HfZrS4 in P-3m1, Al substituting for Zr, 1 in 4
functional: r²SCAN+rVV10
remark: doubtful: it includes the strain energy of another functional's geometry
substitution energy: 3.56 eV

tantala in Cmmm, (110) face, 11.1 Å film
functional: HSE
calculated smallest direct gap: 4.376 eV
experiment: bulk Ta2O5 (Amm2): band gap = 4.0 eV (powder, diffuse reflectance)

TiMo2SnS8 in C2/m
functional: r²SCAN
calculated band gap: 0.00 eV

thortveitite-type indium germanate in C2/m, (110) face, 10.5 Å film
functional: PBE0@PBE
ionization energy: 9.20 eV

Cd2STe in R3m, (11-20) face, 8.9 Å film
functional: PBE0@PBE
ionization energy: 6.43 eV

BiNb2SbS4 in P-3m1, Br_{S} (site 2 of 2), 1 in 16
functional: GGA-PBEsol
remark: doubtful: it includes the strain energy of another functional's geometry
substitution energy: 0.77 eV

antimony triselenide, Se_{Sb}⁰ in a sheet, 35-atom cell
functional: GGA-PBEsol
remark: doubtful
net spin moment of the cell: 0.500 μB
largest spin moment on one atom: 0.093 μB

gold monoselenide, (010) slab, about 8 Å thick, with Ag for the outermost Au
functional: r²SCAN
electron affinity: 4.28 eV

LiAg2Cd in Fm-3m, (110) face, 9.4 Å film
functional: PET-MAD-S 1.6 (machine-learned potential)
surface energy: 0.73 J/m2

TaNbN2 in P-6m2, neutral N interstitial, 32-atom cell
functional: GGA-PBE
density of states within about 0.4 eV of the Fermi level: 0.149 states/eV per atom

wurtzite lithium bromide, V_{Li}⁰, 36-atom cell
functional: r²SCAN
calculated widest gap near the Fermi level: 5.611 eV
calculated gap between filled and empty levels: 0.000 eV
experiment: undoped LiBr (NaCl structure, Fm-3m): band gap = 7.6 eV

Ta2Nb3N5 in P-6m2
functional: GGA-PBE
density of states within about 0.4 eV of the Fermi level: 0.101 states/eV per atom

Sr2Pt5Cd5 in Amm2, V_{Cd}⁰ (next to 2 Cd and 6 Pt), 36-atom cell, from the pure elements
functional: MACE-MPA-0 (machine-learned potential)
defect formation energy: 0.86 eV

GaAlAs2 in P3m1, (11-20) face, 10.0 Å film
functional: GGA-PBE
electron affinity: 3.96 eV

YScInN3 in P3m1
functional: GGA-PBEsol
remark: doubtful
hole mass (harmonic mean over directions): 0.421 m_e

HgSnCO in R3m, neutral Hg vacancy, 64-atom cell
functional: HSE
remark: doubtful
net spin moment of the cell: 2 μB

SiGe in Imm2
functional: GGA-PBEsol
volume: 21.4 Å³/atom

Sc3RuIr2P3 in Amm2, As_{P} (next to 4 Ir, 2 Ru and 3 Sc), 16.7% As
functional: vdW-DF-C09
density of states within about 0.4 eV of the Fermi level: 0.452 states/eV per atom

ferroelectric LiTaO3 in R3c, neutral Li-on-Ta antisite, 40-atom cell, from the pure elements
functional: GGA-PBEsol
defect formation energy: 13.74 eV

BiSb3Se2Te4 in Cm
functional: LDA
remark: doubtful: it includes the strain energy of another functional's geometry
energy of formation: -0.20 eV/atom

ZrTiSi2 in Pmn2_1
functional: WC
remark: doubtful: it includes the strain energy of another functional's geometry
energy of formation: -0.91 eV/atom

cubic barium stannate
functional: WC
calculated band gap: 0.84 eV
experiment: band gap = 3.1 eV (perovskite)

GaAlSb2 in P3m1, (11-20) surface, 6.5 Å film
functional: GGA-PBE
electron affinity: 4.56 eV

LiZn in Pm-3m, (110) face, 10.7 Å film
functional: GGA-PBEsol
work function: 3.59 eV

GeSi2C2Sn in P3m1, (11-20) surface, 3.5 Å film
functional: PET-OMAD-S (machine-learned potential)
surface energy: 0.87 J/m2

HfTiNbN3 in I4mm, (110) face, 4.4 Å film
functional: GGA-PBEsol
surface energy: 1.50 J/m2

In4P2AsSb in Cm
functional: GGA-PBEsol
bulk modulus: 56 GPa

CdTaVO6 in Cm
functional: SevenNet-0 (machine-learned potential)
bulk modulus: 99 GPa

LiNaAg2O2 in C2/c, Co_{Li}, 1 in 4
functional: r²SCAN
remark: doubtful: the moment doesn't fit the electron count, so bands are partly filled on this k-mesh
calculated widest gap near the Fermi level: 0.201 eV
calculated gap between filled and empty levels: 0.000 eV

LiAg2Ga in Fm-3m
functional: GGA-PBEsol
lattice constant a: 6.248 Å

Co2Cr3FeO8 in R-3m
functional: SevenNet-0 (machine-learned potential)
remark: not the ground state
volume: 11.0 Å³/atom

strontium iodide in Pnma, (001) face, 12.8 Å film
functional: PBE0@PBE
calculated band gap: 5.05 eV